Calculated properties

* Ga2Al2AsSb3 (R3m), -2.25% uniaxial strain along [0001], other dimensions held: LDA direction-averaged hole mass mh (harmonic mean) 0.121 m_0, strain energy per atom 5.169 meV per atom, stress along the uniaxial loading direction (positive for tension) -2.807 GPa
* Ga3SbBi2 (P3m1): PET-OMAD-S (machine-learned potential) V/N 30.6 Å3/atom
* MnZnTiO4 (Imma), +1.5% uniaxial strain along [001]: rigid-ion Morse (force field) V/N 11.3 Å3/atom
* SrVSn2Si2 (Amm2): GGA-PBEsol volumetric mass density 5.371 g/cm^3, mean nearest-neighbour distance 2.727 Å, lattice parameter a 6.555 Å, b lattice parameter 3.962 Å, lattice parameter c 10.29 Å, average nearest-neighbor distance at the 7-coordinate V site 2.998 Å
* anatase HfO2 (I41/amd): GGA-PBEsol heat of formation -3.53 eV/atom [expt.: HfO2 (P21/c): formation enthalpy = -1145 kJ/mol, or -3.955 eV/atom (298 K, Barin thermochemical tables)]
* LiCoOS (R3m), at 8 GPa: GGA-PBE V/N 10.6 Å3/atom
* Sr4RuIrO8 (C2/m), -1% biaxial strain in the (010) plane: GGA-PBEsol (remark: doubtful) maximum local spin moment 0.580 μ_B
* Sr2ZrTiO6 (Fm-3m): GGA-PBEsol volumetric mass density 5.275 g/cm^3, mean nearest-neighbour distance 2.137 Å, lattice parameter a 8.024 Å, average nearest-neighbor distance at the 12-coordinate Sr site 2.838 Å